{"compound": "GaInPAs", "space_group": "P222₁", "method": "SCAN", "calculated VBM–CBM gap [eV]": 0.62}
{"compound": "Fe₆SbSi", "space_group": "P4/mmm", "method": "PET-OMat-S (machine-learned potential)", "mean atomic volume [Å³ per atom]": 12.1}
{"compound": "La₄N₂Te₃", "space_group": "C2/c", "method": "HSE06", "mean atomic volume [Å³ per atom]": 28.9}
{"compound": "strontium calcium zinc telluride SrCaZnTe₃", "space_group": "Cmcm", "method": "r2SCAN+D3(BJ)", "m_e* [m_0]": 0.36}
{"compound": "Cu2InO4", "space_group": "I41/a", "method": "PBEsol", "remark": "doubtful", "ΔE_f [eV/atom]": -0.95}
{"compound": "CuLa₂LiO₂S₂", "space_group": "P4̄m2", "system": "-1.6% biaxial strain in the (100) plane", "method": "r2SCAN+D4", "mean atomic volume [Å³ per atom]": 16.5}
{"compound": "Ge3Si", "space_group": "P-4m2", "system": "at 8 GPa", "method": "TASK", "calculated VBM–CBM gap [eV]": 0.89}
{"compound": "Sc2SeTe", "space_group": "R-3m", "method": "r2SCAN", "remark": "doubtful", "product of resistivity and electron mean free path along the c direction [10⁻¹⁶ Ω m²]": 59.22}
{"compound": "intermetallic ZrTiFeAl₃", "space_group": "R3m", "method": "PET-OMat-S (machine-learned potential)", "ΔE_f [eV/atom]": -0.42}
{"compound": "potassium tantalum nitride KTaN₂", "space_group": "I4̄2d", "method": "GW (G₀W₀@r2SCAN)", "calculated VBM–CBM gap [eV]": 3.70, "expt.": "KTaN2 (Pbca): band gap 2.5 eV (powder, diffuse reflectance)"}
{"compound": "lithium thallium sulfide LiTlS", "space_group": "P3m1", "system": "+3.38% shear strain between [0001] and [1-100]", "method": "r2SCAN", "calculated E_g^dir [eV]": 2.393}
{"compound": "magnesium calcium fluoride MgCa₂F₆", "space_group": "P3̄1m", "system": "-3% uniaxial strain along [0001]", "method": "PBEsol", "elastic strain energy [meV per atom]": 1.904, "σ_uniaxial (tensile > 0) [GPa]": -1.504}